Simulation summary

At the vdW-DF2 level, hcp Gd [P63/mmc] shows a volume of 34.9 Å³ per atom. In experiments on Gd (P63/mmc), the volume is 33.05 Å³/atom (106 K, diffraction).
According to vdW-DF2, antifluorite K₂S has a lattice constant a of 7.495 Å. When K2S (Fm-3m) is measured, a = 7.39 Å (fluorite, X-ray diffraction).
According to PBEsol, CsCl-type AuTm has an energy of formation of -0.91 eV per atom.
At the optB86b-vdW level, Sc2Al [P63/mmc] shows a spin moment of Sc of 0.00 μB.
At the revPBE level, trirutile Ta₂CoO₆ shows a volume of 11.9 Å³ per atom. As measured, it has a volume of 11.43 Å³/atom (diffraction).
According to vdW-DF-cx, CsCl-type GaRh has an energy of formation of -0.68 eV per atom. When GaRh (Pm-3m) is measured, the formation enthalpy is -146 kJ/mol (give or take 0.024, by direct synthesis calorimetry).
According to diffusion Monte Carlo, rock-salt NaBr [Fm-3m] (on the r2SCAN+rVV10 structure) has a cohesive energy of 3.09 eV per atom. Experimentally, it has a cohesive energy of 138.6 kcal/mol.
According to HSE06+D3, Cs₃Sb₂Br₉ [P3̄m1] has a calculated least direct gap of 2.36 eV. Measurements on it find an optical gap of 2.3 eV (powder).